Calculated properties

HfNb2MnP2 in Pmn21
functional: DFT-PBEsol
ΔH_f: -0.8 eV per atom

Hf5N5SO in Cm
functional: SevenNet-l3i5 (machine-learned potential)
ΔH_f: -1.8 eV per atom

SrSbSe2F in P4/nmm, two-dimensional structure, layer count 1
functional: PET-MAD-S 1.6+D3(BJ) (machine-learned potential)
ΔH_f: -1.9 eV per atom

palladium silicide in P-62m
functional: PET-MAD-S 1.6 (machine-learned potential)
ΔH_f: -0.7 eV per atom
experimental value: formation enthalpy -240.2 kJ/mol

Mn3Sn in P63/mmc
functional: DFT-PBEsol
ΔH_f: 0.1 eV per atom

BaMg2 in P63/mmc
functional: DFT-r2SCAN
remark: doubtful: it includes the strain energy of another functional's geometry
ΔH_f: -0.1 eV per atom
experimental value: formation enthalpy -6.4 kJ/mol (Laves phase)

In3Se2S in Cm
functional: rev-vdW-DF2
remark: doubtful: it includes the strain energy of another functional's geometry
ΔH_f: -0.5 eV per atom

GeIn2Te4 in R3m, two-dimensional structure, layer count 1
functional: DFT (LDA)
ΔH_f: -0.2 eV per atom

Fe3NiB2 in Fmm2
functional: DFT-PBEsol
ΔH_f: -0.3 eV per atom

Pd2TeS3 in P21
functional: PW91
remark: doubtful: it includes the strain energy of another functional's geometry
ΔH_f: -0.1 eV per atom

wurtzite magnesium telluride
functional: PET-OMAD-S (machine-learned potential)
ΔH_f: -0.8 eV per atom
experimental value: formation enthalpy -208 kJ/mol (powder, tabulated experimental enthalpy)

ZnSc2S4 thiospinel
functional: DFT-PBEsol
ΔH_f: -1.6 eV per atom

SnGeS2Se2 in Pm, two-dimensional structure, layer count 1
functional: r2SCAN+D3(BJ)
ΔH_f: -0.3 eV per atom

ScGaYAlN4 in Pm
functional: r2SCAN+D3(BJ)
remark: doubtful: it includes the strain energy of another functional's geometry
ΔH_f: -1.4 eV per atom

spinel CdAl2S4 in Fd-3m
functional: PET-OMat-S (machine-learned potential)
ΔH_f: -1.0 eV per atom

CdI2-type iridium ditelluride
functional: optB88-vdW
ΔH_f: -0.1 eV per atom

AlIn2Ga3N6 in C2/m
functional: r2SCAN+D3(BJ)
ΔH_f: -0.3 eV per atom

Ge3Si in P-4m2
functional: DFT-PBEsol
ΔH_f: 0.0 eV per atom

WMoTe4 in Cm, two-dimensional structure, layer count 1
functional: r2SCAN+D3(BJ)
ΔH_f: -0.1 eV per atom

MgCdSSe in P3m1
functional: PBE+D3(BJ)
ΔH_f: -1.0 eV per atom

Ge3N4 in I-43d
functional: DFT-PBE
ΔH_f: 0.0 eV per atom
experimental value: Ge3N4 (phase not stated): formation enthalpy -65.3 kJ/mol (298 K)

Sr4Al3GaSi4H4 in P3m1
functional: revPBE
remark: doubtful: it includes the strain energy of another functional's geometry
ΔH_f: -0.4 eV per atom

CaIrO3-type sodium magnesium fluoride
functional: PBEsol+D3(BJ)
remark: doubtful: it includes the strain energy of another functional's geometry
ΔH_f: -3.2 eV per atom
experimental value: NaMgF3 (Pnma): formation enthalpy -1702 kJ/mol (powder, 298 K, precipitation calorimetry)

MgGaAl14 in R-3m
functional: SevenNet-0 (machine-learned potential)
remark: doubtful: it relaxed to a cell whose proportions differ from the given one's by over 8%
ΔH_f: 0.0 eV per atom